First-principles data

DFT (r2SCAN) run on monoclinic Li5NiN2 in P2/m finished: volume = 10.4 Å³/atom
DFT (r2SCAN) run on hexagonal Ti5Sn3O in P63/mcm finished: volume = 16.6 Å³/atom
r²SCAN with independent particles and HSE06's gap run on triclinic Hg3TiMoO2F8 in P-1 finished: high-frequency dielectric constant ε∞ in the independent-particle approximation = 4.03, νd = 7.3, spread in the absorption edge across light polarizations = 0.08 eV, maximum theoretical power conversion efficiency (PCE) of a solar absorber layer 500 nm thick = 2.6 %, optical absorption coefficient α at 589 nm = 0.00 per μm
DFT (r2SCAN) run on tetragonal SrPdSi3 in I4mm finished: theoretical band gap Eg = 0.00 eV
DFT (r2SCAN) run on monoclinic BaSn2Te2S in Pm finished: heat of formation = -0.95 eV/atom
r²SCAN+rVV10 run on BaZn4As2 in Cmmm finished: hyperbolic window width ΔE = 0.29 eV, C*ab = 5, L* = 71, CIELAB red–green component = 1, colour coordinate b* = -5, lowest principal plasma energy = 3.04 eV
DFT (r2SCAN) run on cubic ZrSeS in F-43m finished: theoretical band gap Eg = 0.51 eV; vs lab value: ZrSeS (P-3m1): band gap 1.46 eV (single crystal, n-type, approximate)
DFT (r2SCAN) run on rhombohedral TiMoC2 in R3m finished: magnetization M = 0.00 μB per atom
DFT (r2SCAN) run on rhombohedral K2PbSnO3 in R3 finished: volume = 22.0 Å³/atom
r²SCAN+rVV10 run on CaInSe2 in P4/nmm finished: optical transmission window width above the lowest-energy plasmon = 0.36 eV, hyperbolic window width ΔE = 1.44 eV, C*ab = 17, L* = 51, CIELAB red–green component = -4, colour coordinate b* = -17
DFT (r2SCAN) run on rhombohedral caesium tribromide (CsBr3) in R-3m finished: heat of formation = -1.09 eV/atom; vs lab value: CsBr3 (Pnma): formation enthalpy -432.6 kJ/mol (298.15 K, National Bureau of Standards evaluation of measurements)
DFT (r2SCAN) run on tetragonal CaLaAgCd in P4mm finished: heat of formation = -0.32 eV/atom
DFT (r2SCAN) run on rhombohedral AlRhO3 in R3m (remark: without LO-TO splitting) finished: highest Γ-point phonon frequency = 710 cm^-1
DFT (r2SCAN) run on monoclinic Cu3MgS8 in C2/m finished: crystal density = 3.81 g/cm^3, energy above the convex hull of competing phases = 46 meV atom⁻¹, cohesive energy = 3.47 eV/atom, total DOS at the Fermi energy = 0.42 per eV per atom
r²SCAN+rVV10 run on orthorhombic Rb2ZrOS2 in Cmcm finished: crystal density = 3.43 g/cm^3, cohesive energy = 4.81 eV/atom
hybrid DFT (HSE06) run on perovskite holmium manganite (remark: 4f levels left out) finished: theoretical minimum direct energy gap = 2.85 eV; vs lab value: HoMnO3 (P63cm): optical gap 1.35 eV (powder, absorption edge)